Calculated properties

* RhRu2Al3 in P4/mmm: r²SCAN phonon-limited in-plane resistivity ρab at room temperature 8.053 micro-ohm cm, phonon-limited electrical resistivity ρc at room temperature 9.406 micro-ohm cm, electron-phonon coupling constant λ 0.309, 300 K electron mean free path 11.18 nm
* trigonal Nb2C (niobium hemicarbide) in P-3m1: r²SCAN phonon-limited in-plane resistivity ρab at room temperature 24.73 micro-ohm cm, phonon-limited electrical resistivity ρc at room temperature 20.48 micro-ohm cm, electron-phonon coupling constant λ 0.209, 300 K electron mean free path 12.80 nm [experimental value: Nb2C (hcp, P63/mmc): resistivity 65 μΩ cm (298 K)]
* LaPdCuGa in R3m: r²SCAN phonon-limited in-plane resistivity ρab at room temperature 26.25 micro-ohm cm, phonon-limited electrical resistivity ρc at room temperature 121.4 micro-ohm cm, electron-phonon coupling constant λ 0.713, 300 K electron mean free path 4.067 nm
* rhombohedral Mo3 Ta4 in R-3m, constrained to the V4Mo3 lattice: PBEsol phonon-limited in-plane resistivity ρab at room temperature 3.504 micro-ohm cm, phonon-limited electrical resistivity ρc at room temperature 3.729 micro-ohm cm, electron-phonon coupling constant λ 0.234, 300 K electron mean free path 20.09 nm
* hexagonal B1 Sb2 Ti6 in P-62m: PBEsol (remark: doubtful) phonon-limited in-plane resistivity ρab at room temperature 152.4 micro-ohm cm, phonon-limited electrical resistivity ρc at room temperature 24.04 micro-ohm cm, electron-phonon coupling constant λ 0.198, 300 K electron mean free path 6.492 nm
* hexagonal B3 Ru2 in P6_3/mmc: PBEsol phonon-limited in-plane resistivity ρab at room temperature 4.465 micro-ohm cm, phonon-limited electrical resistivity ρc at room temperature 8.469 micro-ohm cm, electron-phonon coupling constant λ 0.129, 300 K electron mean free path 30.03 nm
* PdCoO2 delafossite, external pressure of 7.5 GPa: r²SCAN phonon-limited in-plane resistivity ρab at room temperature 2.634 micro-ohm cm, phonon-limited electrical resistivity ρc at room temperature 997.0 micro-ohm cm, electron-phonon coupling constant λ 0.054, 300 K electron mean free path 59.15 nm [experimental value: PdCoO2 (R-3m) at ambient pressure: resistivity 1070 μΩ cm (single crystal, along c, 300 K); PdCoO2 (delafossite, R-3m) at ambient pressure: resistivity 2.6 μΩ cm (in the basal plane, 300 K, transport)]
* hexagonal In1 S2 Ta1 in P-6m2: r²SCAN (remark: doubtful: two programs disagree under PBEsol) phonon-limited in-plane resistivity ρab at room temperature 40.60 micro-ohm cm, phonon-limited electrical resistivity ρc at room temperature 54.38 micro-ohm cm, electron-phonon coupling constant λ 0.574
* tetragonal Ge2 Ru5 Si3 in P4/mmm: r²SCAN phonon-limited in-plane resistivity ρab at room temperature 5.137 micro-ohm cm, phonon-limited electrical resistivity ρc at room temperature 6.319 micro-ohm cm, electron-phonon coupling constant λ 0.184, 300 K electron mean free path 32.63 nm
* tetragonal Cu1 Ge1 Ti1 in I4/mmm: r²SCAN phonon-limited in-plane resistivity ρab at room temperature 11.79 micro-ohm cm, phonon-limited electrical resistivity ρc at room temperature 16.90 micro-ohm cm, electron-phonon coupling constant λ 0.158, 300 K electron mean free path 13.81 nm
* trigonal B1 C1 In2 Zr4 in P-3m1: r²SCAN phonon-limited in-plane resistivity ρab at room temperature 20.59 micro-ohm cm, phonon-limited electrical resistivity ρc at room temperature 241.9 micro-ohm cm, electron-phonon coupling constant λ 0.454, 300 K electron mean free path 5.850 nm
* trigonal Ta1 Ti2 W3 in P3m1: r²SCAN phonon-limited in-plane resistivity ρab at room temperature 19.96 micro-ohm cm, phonon-limited electrical resistivity ρc at room temperature 17.94 micro-ohm cm, electron-phonon coupling constant λ 0.426, 300 K electron mean free path 5.151 nm
* hexagonal Cu2 Mg1 Y1 in P6_3/mmc: r²SCAN phonon-limited in-plane resistivity ρab at room temperature 25.41 micro-ohm cm, phonon-limited electrical resistivity ρc at room temperature 26.25 micro-ohm cm, electron-phonon coupling constant λ 0.587, 300 K electron mean free path 4.459 nm
* trigonal Al5 Cu1 in P-3m1, constrained to the AgAl5 lattice: r²SCAN phonon-limited in-plane resistivity ρab at room temperature 6.647 micro-ohm cm, phonon-limited electrical resistivity ρc at room temperature 9.885 micro-ohm cm, electron-phonon coupling constant λ 0.620, 300 K electron mean free path 10.37 nm
* hexagonal N2 Si1 Ti3 in P6_3/mmc: r²SCAN phonon-limited in-plane resistivity ρab at room temperature 49.45 micro-ohm cm, phonon-limited electrical resistivity ρc at room temperature 61.99 micro-ohm cm, electron-phonon coupling constant λ 0.520, 300 K electron mean free path 3.517 nm
* La2RuCu3 in R-3m: r²SCAN phonon-limited in-plane resistivity ρab at room temperature 96.54 micro-ohm cm, phonon-limited electrical resistivity ρc at room temperature 124.7 micro-ohm cm, electron-phonon coupling constant λ 1.769, 300 K electron mean free path 1.969 nm
* trigonal C5 Si1 V4 W2 in P3m1: r²SCAN phonon-limited in-plane resistivity ρab at room temperature 97.64 micro-ohm cm, phonon-limited electrical resistivity ρc at room temperature 2249 micro-ohm cm, electron-phonon coupling constant λ 0.925, 300 K electron mean free path 1.655 nm
* hexagonal ScSb (scandium monoantimonide) in P6_3/mmc, external pressure of 1 GPa: PBEsol phonon-limited in-plane resistivity ρab at room temperature 14.85 micro-ohm cm, phonon-limited electrical resistivity ρc at room temperature 25.07 micro-ohm cm, electron-phonon coupling constant λ 0.103, 300 K electron mean free path 23.73 nm
* tetragonal Cu2 P4 Si1 Sn1 in I-4: r²SCAN phonon-limited in-plane resistivity ρab at room temperature 33.60 micro-ohm cm, phonon-limited electrical resistivity ρc at room temperature 29.65 micro-ohm cm, electron-phonon coupling constant λ 0.422, 300 K electron mean free path 6.824 nm
* TiNi2Ge in P63/mmc, on the lattice of ZrNi2Ge: r²SCAN phonon-limited in-plane resistivity ρab at room temperature 45.35 micro-ohm cm, phonon-limited electrical resistivity ρc at room temperature 183.2 micro-ohm cm, electron-phonon coupling constant λ 0.592, 300 K electron mean free path 3.742 nm
* Ca3YAl8 in P3m1: r²SCAN phonon-limited in-plane resistivity ρab at room temperature 23.75 micro-ohm cm, phonon-limited electrical resistivity ρc at room temperature 21.75 micro-ohm cm, electron-phonon coupling constant λ 0.356, 300 K electron mean free path 7.940 nm
* tetragonal LuNi2B2C (lutetium nickel borocarbide) in I4/mmm, +1.5% strain along the [001] axis, no transverse cell relaxation: PBEsol phonon-limited in-plane resistivity ρab at room temperature 40.86 micro-ohm cm, phonon-limited electrical resistivity ρc at room temperature 40.01 micro-ohm cm, electron-phonon coupling constant λ 1.069, 300 K electron mean free path 3.106 nm [experimental value: unstrained LuNi2B2C (I4/mmm): resistivity 46.8 μΩ cm (single crystal, in the basal plane, 295 K, in-plane resistivity), resistivity 47 μΩ cm (single crystal, 300 K), electron–phonon coupling constant 1.14 (single crystal, by McMillan's formula, from Tc and the Debye temperature)]
* IrO2 in P42/mnm, +1.5% uniaxial strain along [001]: r²SCAN phonon-limited in-plane resistivity ρab at room temperature 7.442 micro-ohm cm, phonon-limited electrical resistivity ρc at room temperature 11.96 micro-ohm cm, electron-phonon coupling constant λ 0.163, 300 K electron mean free path 15.60 nm [experimental value: unstrained IrO2 (rutile, P42/mnm): resistivity 28 μΩ cm (single crystal, in the basal plane, 300 K, resistivity), resistivity 49 μΩ cm (single crystal, along c, 300 K, resistivity)]
* LaNi2P2 in I4/mmm, +2% biaxial strain in the (001) plane: PBEsol phonon-limited in-plane resistivity ρab at room temperature 35.77 micro-ohm cm, phonon-limited electrical resistivity ρc at room temperature 21.12 micro-ohm cm, electron-phonon coupling constant λ 0.478, 300 K electron mean free path 6.672 nm [experimental value: unstrained LaNi2P2 (I4/mmm): resistivity 152 μΩ cm (polycrystal, 300 K, four-probe ac)]